DFT results

| Compound | Symmetry | experiment | Theory | Average volume per atom [Å³/atom] |
|---|---|---|---|---|
| CeNi5Si3 | Cmcm | - | r²SCAN | 13.7 |
| NaCu4Se4 | P4/mmm | - | r2SCAN+rVV10 | 20.6 |
| AgYMgTe3 | R3m, #160 | - | r²SCAN | 32.5 |
| Rb2Ni3O4 | R-3m, #166 | - | r²SCAN | 15.6 |
| BeMnF4 | Cmcm | - | r2SCAN+U | 10.7 |
| NdTaO4 | Pnma | NdTaO4 (C2/c): volume = 13.06 Å³/atom (diffraction) | r2SCAN+rVV10 | 13.4 |
| NaYCu2O4 | P4/mmm | - | r²SCAN | 11.5 |
| yttrium scandate | Pnma, #62 | - | r2SCANh | 12.2 |